Simulation summary

La2WO6 (space group I-42m, No. 121), (001) plane strained biaxially by -2% by PBE => strain energy E_s -3.981 meV atom⁻¹, mean in-plane stress (negative in compression) -2.082 GPa
Hf2Pt3Se10 (space group P-3m1), on the lattice of Ti2Pt3Se10 by r²SCAN => theoretical VBM–CBM gap 0.00 eV
Ge3SiO8 (space group R-3), +1.6% uniaxial strain along [1-100], other dimensions held by PBEsol => nearest-neighbor distance averaged over all atoms 1.863 Å, shortest Ge–X distance (X in the first shell) 1.899 Å, maximum first-shell Ge–neighbour separation r_max 1.976 Å
SnPbSeTe (space group Pmn2_1, No. 31), under 6 GPa pressure by TASK => conduction-band effective mass 0.17 m0
ordered Hf0.5Zr0.5O2 (space group I-4m2, No. 119) by PBEsol => static relative permittivity 14.1; vs measured: Hf0.5Zr0.5O2 (orthorhombic Pca2_1 (ferroelectric), Pca21): static permittivity = 32 (film, 10 nm, 300 K, capacitance-electric field measurement)
Ba2PbZrO6 (space group P4/mmm) by MACE-MPA-0 (machine-learned potential) => bulk elastic modulus 119 GPa
In2AlP2As (space group I-4m2, No. 119) by GFN1-xTB (tight binding) => lowest Γ-point phonon frequency excluding acoustic modes (imaginary reported as negative) 32.43 cm-1
Ba2CaTi3O9 (space group P4/mmm, No. 123), (001) plane strained biaxially by +1.5% by PBE => a 4.041 Å, lattice constant c 11.82 Å, crystal density 5.183 g/cc, nearest-neighbor distance averaged over all atoms 2.149 Å, shortest Ba–X distance (X in the first shell) 2.854 Å, maximum first-shell Ba–neighbour separation r_max 2.882 Å
BiGaO3 (space group C2/m, No. 12) by HSE06@PBE => theoretical minimum direct band gap 3.089 eV
Hf2Nb2Mo2C5 (space group Cm, No. 8), (001) plane strained biaxially by -1.6% by PBEsol => cell volume per atom 11.7 Å3/atom
Sr2TiZrO6 (space group P4/mmm), at 3 GPa by PBEsol => a 4.010 Å, lattice constant c 7.953 Å, crystal density 5.329 g/cc, nearest-neighbor distance averaged over all atoms 2.121 Å, shortest Sr–X distance (X in the first shell) 2.748 Å, maximum first-shell Sr–neighbour separation r_max 2.901 Å
CsCu2I3 (space group Cmcm), +1.5% biaxial strain in the (010) plane by r²SCAN => conduction-band effective mass 0.28 m0
BaSrTi2O6 (space group Amm2) by PBEsol => crystal density 5.625 g/cc, nearest-neighbor distance averaged over all atoms 2.073 Å, a 7.861 Å, b lattice parameter 5.589 Å, lattice constant c 5.599 Å, average of the 6 shortest interatomic distances from the Ti site 1.976 Å
Na2Nb2O3S3 (space group R3, No. 146) by HSE06 => theoretical minimum direct band gap 2.099 eV
InCl2 (space group Pnna) by HSE06@PBE => theoretical minimum direct band gap 3.473 eV
Pb2SnTiO6 (space group R3m) by MACE-MPA-0 (machine-learned potential) => formation energy from the elements -1.99 eV/atom